Computed values

Formula & Space group & System & Theory & Remark & Result & experimental value \\
\hline
SiGe & P-6m2 & under +0.8% of biaxial strain in the (0001) plane & GGA-PBEsol & - & a 3.938 Å; unit cell dimension c 6.425 Å & - \\
Zn$_{2}$SeTe & P3m1 & - & GGA-PBEsol & - & CBM effective mass 0.09 m_e & - \\
HfScW2V2 & Imm2 & - & r²SCAN & - & mean density of states in a window of roughly ±0.4 eV centred on E$_{F}$ 1.524 states/eV per atom & - \\
NaNO2 & Imm2 & - & GGA-PBEsol & - & a 3.548 Å; b-axis length 5.417 Å; unit cell dimension c 5.520 Å & a = 3.665, b = 5.358, c = 5.67 Å (diffraction, on the paper's own axes) \\
CuPt-ordered InGaSb$_{2}$ & - & (11$\bar{2}$0) surface plane, slab thickness = 8.9 Å & optB86b-vdW & - & ionization potential (IP) 4.7 eV & - \\
Sc$_{2}$InGaO$_{6}$ & Cm & point defect N$_{\mathrm{O}}$ (next to 1 Ga), 1 out of 18 & r²SCAN+D3(BJ) & - & total spin magnetic moment of the cell 1 μB; maximum local spin moment 0.611 μB & - \\
InAlTe$_{2}$ & P$\bar{6}$m2 & - & MACE-MPA-0+D3(BJ) (machine-learned potential) & - & single-crystal elastic constant C44 9.12 GPa; highest Gamma-point phonon wavenumber of the calculated cell 373.3 cm⁻¹; Poisson's ratio (Voigt–Reuss–Hill average) 0.279 & - \\
TaNbN2 & Cm & neutral Ta vacancy (3-fold site), 24-atom cell & GGA-PBE & - & mean density of states in a window of roughly ±0.4 eV centred on E$_{F}$ 0.265 states/eV per atom & - \\
Hf$_{2}$TiCN$_{2}$ & I4/mmm & point defect V$_{\mathrm{N}}$[0], supercell size: 30 atoms, reference: pure elements & r²SCAN & - & formation energy 3.9 eV & - \\
Li$_{2}$MgBi & P4/mmm & - & r²SCAN & - & a 4.354 Å; unit cell dimension c 4.408 Å & - \\
Si$_{3}$Ge$_{5}$ & P$\bar{4}$3m & point defect Ga$_{\mathrm{Si}}$, 16.7% Ga doping & GGA-PBEsol & - & a 5.605 Å; doped-site bond distance d$_{avg}$, averaged over the 4 nearest neighbours 2.425 Å; atomic volume change ΔΩ/Ω$_{0}$ 0.938 % & - \\
Si$_{3}$GeO$_{8}$ & C2 & - & r²SCAN & - & density 2.752 g/cc; mean NN distance 1.625 Å; a 7.052 Å; b-axis length 7.044 Å; unit cell dimension c 6.921 Å; conventional unit cell angle β 90.22 degrees & - \\
stannic oxide & - & (100)-oriented slab, slab thickness of about 11 Å & GGA-PBEsol & - & calculated band gap 0.8 eV & - \\
MnFeGe$_{4}$ & I422 & (1 0 0) surface plane, slab thickness = 8.9 Å & GGA-PBE & - & magnetization M 0.5 Bohr magnetons per atom & - \\
CaRu$_{2}$Ge$_{2}$ & I4/mmm & point defect Ca$_{\mathrm{Ru}}$[0], supercell size: 25 atoms, reference: pure elements & PET-OMat-S (machine-learned potential) & - & formation energy 1.9 eV & - \\
3R-NbSe2 & R3m & sheet, 2 layers & LDA & - & work function 5.8 eV & NbSe2 (P63/mmc): work function 5.9 eV \\
nickel monosilicide & Pmmn & (0 1 0) surface plane, slab thickness = 8.2 Å & GGA-PBEsol & - & mean NN distance 2.305 Å; film thickness measured between the outermost atomic centers 6.527 Å; minimum interatomic distance 2.264 Å & - \\
Li$_{4}$CaCdGe$_{2}$ & R$\bar{3}$m & point defect Sc$_{\mathrm{Ca}}$, 1 out of 4 & GGA-PBE & - & a 4.588 Å; unit cell dimension c 23.23 Å; doped-site bond distance d$_{avg}$, averaged over the 14 nearest neighbours 2.997 Å; atomic volume change ΔΩ/Ω$_{0}$ -1.438 % & - \\
Au$_{3}$Ag$_{3}$In$_{2}$ & P2 & point defect V$_{\mathrm{In}}$[0], 32-atom host supercell & GGA-PBEsol & doubtful & mean density of states in a window of roughly ±0.4 eV centred on E$_{F}$ 0.268 states/eV per atom & - \\
Mo$_{2}$S$_{2}$SeTe & P3m1 & point defect P$_{\mathrm{Te}}$, 1 out of 4 & SevenNet-l3i5 (machine-learned potential) & doubtful: it includes the strain energy of another functional's geometry & substitution energy E$_{sub}$ -0.5 eV & - \\
HfTa$_{2}$C$_{3}$ & I4/mmm & - & GGA-PBEsol & - & a 3.177 Å; unit cell dimension c 13.45 Å; density 14.10 g/cc; mean NN distance 2.223 Å; minimum interatomic distance 2.213 Å & - \\
KTl$_{2}$Bi & Fm$\bar{3}$m & (1 1 0) surface plane, slab thickness = 8.6 Å & GGA-PBE & - & work function 3.0 eV & - \\
Ti$_{2}$SiGe & Pm & - & GGA-PBEsol & - & mean density of states in a window of roughly ±0.4 eV centred on E$_{F}$ 0.582 states/eV per atom & - \\
W2MoS3Se3 & Cm & - & MACE-MPA-0+D3(BJ) (machine-learned potential) & - & heat of formation -0.8 eV atom⁻¹ & - \\